formula; space group; case; method; remark; volume [A^3/atom]; measured
LaPd5Al4; P4/mmm; -; HSE03; -; 16; -
Ti4GaSiC2; P-6m2; -; r2SCAN+SOC; -; 13; -
potassium chloroaurate; P2_1/c; +2.4% strain applied along the [010] axis; PET-OMAD-S (machine-learned potential); -; 28; unstrained KAuCl4 (P21/c): volume 27.61 Å³/atom (diffraction)
In6AsN5; P31m; -; LDA; -; 17; -
BiAgSe2; P-42_1m; -; r2SCAN; -; 27; BiAgSe2 (R-3m): volume 24.77 Å³/atom (diffraction)
Ta2CoIrSi2; P-4m2; -; HSE06; -; 16; -
Rb2NaTa3O9; P-3m1; -; SevenNet-0 (machine-learned potential); -; 13; -
ordered Mg0.5Zn0.5O; Pna2_1; -; rigid-ion Morse (force field); -; 12; -
BNT; R3; under biaxial strain of +1.2% in the (0001) plane; PET-OMAD-S (machine-learned potential); -; 12; -
Ni8CuRhAl10; I4/mmm; under biaxial strain of +3% in the (001) plane; r2SCAN; -; 12; -
KInSe2; I-42d; -; vdW-DF3-opt1; doubtful: it relaxed to a cell whose proportions differ from the given one's by over 8%; 31; KInSe2 (C2/c): volume 31.17 Å³/atom (diffraction)
InLaAu2Zn2; C2/m; -; r2SCAN; -; 21; -
BaBiO3; Pm-3m; at 6 GPa; TM; -; 16; BaBiO3 (C2/m) at ambient pressure: volume 16.51 Å³/atom (diffraction)
ordered Rb0.5Li1.5S; C2/m; under biaxial strain of +1.5% in the (100) plane; PBEsol; -; 21; -
CsCl-type IrAl; -; under biaxial strain of +0.75% in the (111) plane; PET-OMat-S (machine-learned potential); -; 14; -
ordered Si0.5Ge0.5S2; I-4; -; HSE06; -; 23; -